[SCAN+rVV10] RbAg3Se2 [C2/m], (110) surface, 8.3 Å film (remark: doubtful: it includes the strain energy of another functional's geometry): E_surf = 0.40 J m⁻²
[DFT-PBEsol] V3Cr4 [R3m], (11-20) facet, 6.1 Å slab: DOS near E_F (about ±0.2 eV) = 1.297 states/eV per atom
[DFT-HSE06] fergusonite yttrium niobate [C2/c], substitutional copper impurity at the niobium site, substituted fraction x = 1/4: computed widest DOS gap near the Fermi level E_F = 3.137 eV, computed HOMO-LUMO energy gap ΔE_HL = 1.662 eV [experiment: undoped YNbO4 (monoclinic fergusonite, C2/c): band gap 4.56 eV (powder, 300 K, diffuse reflectance)]
[vdW-DF] Co2AgCu [I4/mmm]: DOS near E_F (about ±0.2 eV) = 1.124 states/eV per atom, average band velocity magnitude at E_F = 2.628 10⁵ m/s, spin polarization near E_F = -73.43 %, maximum atom-resolved spin moment = 1.697 μB